First-principles data

According to DFT-PBEsol, monoclinic Y₆ScInN₈ (P2/m, No. 10) has a volume per atom of 13.7 Å^3/atom.
At the GFN1-xTB (tight binding) level, Ge7C (P3m1) shows a DOS within ~0.4 eV of E_F of 0.155 states/eV per atom, an elastic constant C11 of 97.61 GPa, an elastic constant C12 of 111.0 GPa, an elastic constant C13 of 56.00 GPa, an elastic constant C33 of 158.1 GPa and an elastic constant C44 of 24.53 GPa.
According to DFT-PBE, hexagonal LiIO₃ (P6₃, No. 173) ((0001) in-plane biaxial strain of -1%) (remark: without LO-TO splitting) has a highest phonon wavenumber at q = 0 (without LO–TO splitting) of 769 cm^-1. Experiment gives unstrained LiIO3 (P63) a highest zone-centre phonon of 848 cm⁻¹ (single crystal, E1 polar mode, Raman).
At the DFT-PBE level, orthorhombic InGaAlP₃ (Imm2, No. 44) (remark: without LO-TO splitting) shows a highest phonon wavenumber at q = 0 (without LO–TO splitting) of 419 cm^-1.
According to rev-vdW-DF2, hexagonal VMnFe₄ (P6̄m2, No. 187) ((0001) in-plane biaxial strain of +1.5%) (remark: doubtful: the average over energy may be far from the value at the Fermi level itself, and can even change the other way) has a DOS within ~0.4 eV of E_F of 1.389 states/eV per atom and a spin polarisation of the electronic states near the Fermi level of -0.96 %.
At the DFT-r2SCAN level, NiSi (Pmmn) shows a volume per atom of 11.3 Å^3/atom. Experiment gives NiSi (Pnma) a volume of 12.10 Å³/atom (diffraction).
At the PET-MAD-S 1.6 (machine-learned potential) level, trigonal MoSiC₂ (P3m1, No. 156) shows a volume per atom of 11.5 Å^3/atom.
At the GLLB-SC level, zinc-blende CdS (biaxially strained by +1.5% in the (110) plane, cell otherwise fixed) shows an average electron effective mass of 0.17 m_e. In experiments on unstrained CdS (wurtzite, P63mc), the electron mass is 0.21 m_e (300 K).
According to WC, InGa3Al2As6 (P3m1) (remark: doubtful: the gap is so narrow that the bands may be inverted) has a harmonic mean of the directional hole effective masses of 0.103 m_e.
According to SevenNet-0 (machine-learned potential), monoclinic ZrNb₇ (P2/m, No. 10) has a lowest zone-center optical phonon frequency (negative if imaginary) of 54.63 cm^-1.
At the MACE-MPA-0 (machine-learned potential) level, monoclinic PdNi₃SiGe₃ (Pm, No. 6) shows an incompressibility of 131 GPa.
At the DFT-PBEsol level, orthorhombic Cu₂SeSO₈ (Amm2, No. 38) shows a volume per atom of 11.5 Å^3/atom.
According to MACE-MPA-0+D3(BJ) (machine-learned potential), rhombohedral BiAsSTe₂ (R3m, No. 160) (in the BiSbSTe₂ lattice) (remark: without LO-TO splitting) has a highest phonon wavenumber at q = 0 (without LO–TO splitting) of 239 cm^-1.
According to r2SCAN+D3(BJ)-ATM, CsCl-type MgLa ((001) in-plane biaxial strain of -2%) has a volume per atom of 30.3 Å^3/atom. Experiment gives unstrained MgLa (Pm-3m) a volume of 31.05 Å³/atom (diffraction).
According to DFT-HSE06, a free-standing 2D crystal of NiI₂ has a maximum site-projected spin moment of 1.499 μB.
According to DFT-PBE, orthorhombic TiWSi₄ (F222, No. 22) ((001) in-plane biaxial strain of +0.8%) has a volume per atom of 14.1 Å^3/atom.